Computed values

| Compound | Space group | Case | observed | Functional | Result |
|---|---|---|---|---|---|
| antifluorite dicalcium stannide | - | - | Ca2Sn (PbCl2 type, Pnma): band gap = 0.9 eV | HSE06 | calculated lowest direct band-gap energy E_dir 1.235 eV |
| Sc3As2 | No. 166 | - | - | PET-OMAD-S (machine-learned potential) | heat of formation -0.89 eV atom⁻¹ |
| barium zirconate (BaZrO3) | No. 148 | - | BaZrO3 (cubic perovskite, Pm-3m): band gap = 5.3 eV | LDA | calculated energy gap 4.24 eV |
| Ge2BiSbTe5 | No. 8 | - | - | MGGAC | calculated energy gap 0.22 eV |
| Ba3SiSe3SO | No. 8 | - | - | HSE06 | calculated energy gap 3.62 eV |
| BeMn3Te4 | No. 156 | in the BeCd3Te4 lattice | - | r2SCAN+rVV10 | max. atomic spin moment ms 4.489 Bohr magnetons |
| SnGeSSe | No. 59 | under 1.5 GPa pressure | - | r2SCAN | volume 23.3 Å³/atom |
| Li2ZnSnS4 | No. 121 | - | Li2ZnSnS4 (Pc): band gap = 2.87 eV (powder, diffuse reflectance) | HSE06@PBE | calculated lowest direct band-gap energy E_dir 2.875 eV |